formula  space group  case  lab value  functional  remark  result
trigonal Sr₂SeI₂  P-3m1  -  -  DD-PBE0  -  theoretical smallest direct gap 5.230 eV
cubic Cr₇Ge  Pm-3  -  -  GAM  -  density of states within about 0.2 eV of the Fermi level 0.938 states/eV per atom
tetragonal RbNaCdSnS₄  I-4  -  -  GGA-PBEsol  -  hole mass (harmonic mean over directions) 0.874 m_e; shear modulus (Hill average) 11.77 GPa; Young's modulus (Hill average) 30.87 GPa; elastic constant C11 62.89 GPa; elastic constant C12 28.35 GPa
HfThCl8  I-4m2  -  -  GAM  -  theoretical smallest direct gap 3.235 eV
rhombohedral YIn₃Cu₄O₈  R-3m  -  -  GGA-PBEsol  -  electron effective mass 0.64 m_e
SrCa2NSb  P4/mmm  -  -  HSE06 hybrid DFT  -  lattice constant a 4.885 Å; lattice constant c 5.138 Å; density 4.111 g/cm³; mean distance to the nearest neighbour 2.670 Å
tetragonal ordered AgGe₀.₅Sn₀.₅  P4/mmm  -  -  r2SCAN+SOC  doubtful  mean Fermi velocity 10.53 10⁵ m/s
tetragonal IrNiCu₄  P4/mmm  -  -  r2SCAN+rVV10  -  formation energy 0.11 eV/atom
vacancy-ordered double perovskite rubidium hexabromoplatinate  -  -  -  r2SCAN meta-GGA  -  volume 32.4 Å³/atom
MoPd4  R-3m  +1.5% biaxial strain in the (0001) plane, other dimensions held  -  SevenNet-0 (machine-learned potential)  without LO-TO splitting  highest zone-center phonon 238 cm-1
B20 cobalt monosilicide  P2₁3  +2.4% uniaxial strain along [110], other dimensions held  -  r2SCAN meta-GGA  -  energy relative to the unstrained cell 7.507 meV/atom; uniaxial stress, positive in tension 9.216 GPa
ilmenite-type NaNbO3  R-3  -  volume = 12.83 Å³/atom (diffraction)  optB88-vdW  -  volume 13.0 Å³/atom
orthorhombic ScIn₂AlN₄  Amm2  -  -  r2SCAN meta-GGA  -  formation energy -0.88 eV/atom
tetragonal LaIrSn₃  I4mm  -  -  HSE06 hybrid DFT  -  elastic constant C33 143.5 GPa; elastic constant C44 19.00 GPa; Poisson's ratio (Hill average) 0.343; longitudinal speed of sound in a polycrystal 3.779 km/s; transverse speed of sound in a polycrystal 1.849 km/s; elastic Debye temperature 211.4 K
TaRh2Al3  P4mm  -  -  MACE-MPA-0 (machine-learned potential)  -  volume 14.6 Å³/atom
tetragonal Pd₂Ag₂Al  I4/mmm  +4.5% shear strain between [100] and [001]  -  r2SCAN meta-GGA  -  theoretical band gap 0.00 eV
Ta3Te  Pm-3n  -  -  GGA-PBEsol  -  bulk modulus 195 GPa
rhombohedral ordered Sn₀.₃Ge₀.₆Si₀.₁  R3m  -  -  r2SCAN meta-GGA  -  density of states within about 0.2 eV of the Fermi level 0.032 states/eV per atom
AlNiPt2  P4/mmm  -  -  GGA-PBEsol  -  magnetic moment 0.11 μB/atom
tetragonal LaZnSi  I4₁md  -  -  r2SCAN+SOC  -  volume 22.5 Å³/atom
SbSe  P-3m1  -  -  optPBE-vdW  without LO-TO splitting  highest zone-center phonon 191 cm-1
HfZr2Pt3Ga3  Amm2  -  -  BEEF-vdW  -  volume 17.9 Å³/atom
Fe9Ge  C2/m  -  -  r2SCAN meta-GGA  -  density of states within about 0.2 eV of the Fermi level 0.475 states/eV per atom; spin polarisation near the Fermi level -24.01 %; largest spin moment on one atom 2.728 μB
Mg2Zn2SnSiO8  C2/m  -  -  GGA-PBEsol  doubtful  hole mass (harmonic mean over directions) 1.856 m_e
rhombohedral HgBe₄STe₄  R3m  -  -  HSE06 hybrid DFT  -  volume 22.9 Å³/atom
LiZnGe  F-43m  -  -  DFT-LDA  -  density of states within about 0.2 eV of the Fermi level 0.365 states/eV per atom; mean Fermi velocity 10.65 10⁵ m/s
Ge2Si  I-4m2  -  -  WC  -  volume 21.9 Å³/atom
naquite (iron monosilicide)  -  -  smallest direct gap = 0.07 eV (cubic FeSi (B20), single crystal, 7 K, spectroscopic ellipsometry)  HSE06 hybrid DFT  -  theoretical smallest direct gap 1.513 eV
orthorhombic AlBN₂  Pmn2₁  -1.5% biaxial strain in the (001) plane, other dimensions held  -  DD-PBE0  -  theoretical band gap 6.13 eV
tetragonal Sr₃MgAg₂  P4/mmm  -  -  AM05  -  formation energy -0.13 eV/atom
cubic Mg₄Au₄GaSn₃  P-43m  on the lattice of Mg4Au4Al3Ga  -  r2SCAN meta-GGA  -  lowest optical phonon at the zone centre (negative if imaginary) 69.75 cm⁻¹
pyrite-type stannic oxide  Pa-3  -  SnO2 (P42/mnm): Poisson's ratio = 0.29 (298 K), longitudinal speed of sound = 7.05 km/s, transverse speed of sound = 3.809 km/s (single crystal, Voigt-Reuss-Hill average of ultrasonic elastic constants); SnO2 (rutile, P42/mnm): Debye temperature = 554.8 K (298 K, from elastic constants, Hill average of measured single-crystal constants)  GGA-PBEsol  -  Poisson's ratio (Hill average) 0.286; longitudinal speed of sound in a polycrystal 6.865 km/s; transverse speed of sound in a polycrystal 3.755 km/s; elastic Debye temperature 557.8 K